Calculations on the molybdenum palladium carbide Mo3Pd3C in C2/m, no. 12 with revTPSS yield a cell volume per atom of 13.6 Å^3/atom.
With DFT (r2SCAN), we obtain for the tungsten cobalt phosphide WCoP in P-62m, no. 189 a cell volume per atom of 12.0 Å^3/atom.
With hybrid DFT (HSE06), we obtain for LiGaZrSn2Ta2O13 in C2221 a cell volume per atom of 11.2 Å^3/atom.
Calculations on BaNbF7 in Pa-3 with DFT (r2SCAN) yield a cell volume per atom of 13.5 Å^3/atom.
With DFT (r2SCAN), we obtain for Ba2Mo2O5F8 in P1, no. 1 a cell volume per atom of 14.6 Å^3/atom.
Calculations on the Sc-Ru-Pd compound Sc6RuPd2 in P-62m, no. 189 with DFT (r2SCAN) yield a cell volume per atom of 20.3 Å^3/atom.
Calculations on PtIrKGeAs in Imm2, no. 44 with DFT (r2SCAN) yield a cell volume per atom of 22.0 Å^3/atom.
Calculations on the Zr-Cu-Cd compound ZrCu2Cd in Fm-3m, no. 225 with DFT (r2SCAN) yield a cell volume per atom of 16.0 Å^3/atom.
Calculations on the lutetium vanadium sulfide LuV6S8 in P-3m1, no. 164 with DFT (r2SCAN) yield a cell volume per atom of 17.4 Å^3/atom.
With r2SCAN+rVV10, we obtain for Ge12Sb in C2/m a cell volume per atom of 23.7 Å^3/atom.
With DFT (r2SCAN), we obtain for the hafnium molybdenum carbide Hf2MoC3 in C2/m, no. 12 a cell volume per atom of 11.6 Å^3/atom.
With DFT (r2SCAN), we obtain for the gold tantalum nitride Au2Ta12N11 in P6_3/mmc, no. 194 a cell volume per atom of 11.6 Å^3/atom.
Calculations on KBa7Cu4As7O32S in Pm, no. 6 with hybrid DFT (HSE06) yield a cell volume per atom of 17.3 Å^3/atom.
Calculations on the cesium arsenide Cs3As in P6_3cm, no. 185 with r2SCAN+rVV10 yield a cell volume per atom of 45.4 Å^3/atom. Experimentally, it has a volume of 46.77 Å³/atom (293 K, diffraction).
Calculations on the bismuth platinum oxide Bi2PtO4 in P4/ncc, no. 130 with DFT (r2SCAN) yield a cell volume per atom of 16.1 Å^3/atom.
Calculations on ordered In0.5Al0.5P in F-43m, no. 216 with r2SCAN+rVV10 yield a cell volume per atom of 22.9 Å^3/atom.